Calculated properties

At the r²SCAN+rVV10 level, Cu₂MoSe₄ [I-42m] (at 600 kelvin) shows a 100 × F_cubic/F_harmonic at classical thermal displacements of 25, a 4ph percentage of the scattering rate of heat-carrying modes of 20 and a percentage contribution of tunneling to thermal conductivity of 5.
According to DFT-r2SCAN, K2NiF4-type CoLaO₄Sr [I4mm] has a refractive index for light polarized perpendicular to the c axis of 2.501 and a n (E ∥ c) of 2.415.
At the r²SCAN+U level, Sr2NiTeO6 [P21/c] (remark: without LO-TO splitting) shows a highest-frequency Γ mode without LO–TO splitting of 739 cm^-1. In experiments on Sr2NiTeO6 (C2/m), the highest zone-centre phonon is 762 cm⁻¹ (powder, Raman).
At the DFT-r2SCAN level, orthorhombic distrontium silicide (at 300 kelvin) shows a phonon frequency at which cumulative κ_lat reaches 50% of the total of 41 cm^-1 and a phonon frequency at which cumulative κ_lat reaches 90% of the total of 118 cm^-1.
According to DFT-r2SCAN, trizinc diborate (Zn₃(BO₃)₂) [P-1] has a static dielectric constant of 7.0.
At the DFT-r2SCAN level, O₄Sn₂Ti [P4₂/mbc] shows a maximum phonon frequency of 654 cm^-1, a centroid of the phonon DOS of 306 cm^-1, a Debye temperature θ_D from the average phonon frequency of 587 K, a width of the widest forbidden frequency range between phonon bands of 0 cm^-1, a zero-point energy (ZPE) of 56.9 meV per atom and a specific heat c_v at 298 K of 0.404 J g⁻¹ K⁻¹.
At the r²SCAN + spin-orbit coupling level, free holes in ordered ZnTe₀.₂Se₀.₈ [R3m] (remark: The undoped crystal's own electrons and holes change the coefficient by 10 μV/K or more up to 10¹⁸ per cm³ at 900 K, and the second set's often at heavier doping and lower temperature too. Those values hang on the gap, and on giving electrons and holes the same relaxation time. r2SCAN usually makes a gap too narrow. HSE06 gives these bands a gap of 1.17 eV) shows a Seebeck coefficient S at room temperature and doping concentration 1e+18 cm⁻³ of 395 uV/K, a Seebeck coefficient S at room temperature and doping concentration 1e+19 cm⁻³ of 198 uV/K and a Seebeck coefficient S at room temperature and doping concentration 1e+20 cm⁻³ of 39 uV/K.
At the r²SCAN+U+rVV10 level, CdCl2-type nickelous iodide (at 600 kelvin) shows a median MFP of heat-carrying phonons of 9.2 nm, a median v_g (heat carriers) of 1.7 km s⁻¹ and a median phonon lifetime (heat-carrying modes) of 5.1 ps.
According to DFT-r2SCAN, CoNi7Si8 [P-1] (at 600 K) has a 100 × F_cubic/F_harmonic at classical thermal displacements of 24 and a 4ph percentage of the scattering rate of heat-carrying modes of 5.
At the r²SCAN and HSE06 level, CuSeO₄·H₂O [P-1] shows a static dielectric constant of 6.3.
At the DFT-r2SCAN level, La₂O₂S₃Sn [Pnma] shows a per-axis rms displacement of La atoms from equilibrium at 0 K of 0.034 Å, a per-axis rms displacement of Sn atoms from equilibrium at 0 K of 0.038 Å, a per-axis rms displacement of O atoms from equilibrium at 0 K of 0.058 Å and a per-axis rms displacement of S atoms from equilibrium at 0 K of 0.058 Å.
According to r²SCAN + spin-orbit coupling, free holes in BaCuScSe₃ [Cmcm] (remark: The undoped crystal's own electrons and holes change the coefficient by 10 μV/K or more up to 10¹⁸ per cm³ at 900 K, and the second set's often at heavier doping and lower temperature too. Those values hang on the gap, and on giving electrons and holes the same relaxation time. r2SCAN usually makes a gap too narrow. HSE06 gives these bands a gap of 1.37 eV) has a Seebeck coefficient S at T = 600 K and doping concentration 1e+18 cm⁻³ of 553 uV/K, a Seebeck coefficient S at T = 600 K and doping concentration 1e+19 cm⁻³ of 359 uV/K, a Seebeck coefficient S at T = 600 K and doping concentration 1e+20 cm⁻³ of 188 uV/K and a Seebeck coefficient S at T = 600 K and doping concentration 1e+21 cm⁻³ of 74 uV/K.
According to r²SCAN+U, β-MnO2 [P42/mnm] has a maximum phonon frequency of 813 cm^-1, a centroid of the phonon DOS of 445 cm^-1, a Debye temperature θ_D from the average phonon frequency of 853 K, a width of the widest forbidden frequency range between phonon bands of 42 cm^-1, a zero-point energy (ZPE) of 82.7 meV per atom and a specific heat c_v at 298 K of 0.589 J g⁻¹ K⁻¹.
At the HSE06 + spin-orbit coupling level, electron transport in BeCdSe₂ [Cm] shows a Seebeck coefficient S at T = 600 K and doping concentration 1e+18 cm⁻³ of -367 uV/K, a Seebeck coefficient S at T = 600 K and doping concentration 1e+19 cm⁻³ of -181 uV/K and a Seebeck coefficient S at T = 600 K and doping concentration 1e+20 cm⁻³ of -57 uV/K.
At the DFT-r2SCAN level, CaO₆PdSe [P312] (at 600 kelvin) shows a κ_lat of 7.2 W/(m K), a k_L (no isotope scattering) of 7.3 W/(m K), a κ_lat (grain size 100 nm) of 5.5 W/(m K), a lattice thermal diffusivity α_L of 2.3 mm²/s, a C_V/V of 3.12 MJ/(m³ K) and a heat-capacity-weighted anharmonic phonon linewidth as a percentage of frequency of 1.5.
At the DFT-r2SCAN level, half-Heusler BiNiY [F-43m] (remark: signs depend on the cell's orientation) shows a piezoelectric matrix element e14 (stress-charge form) of 0.23 C m⁻².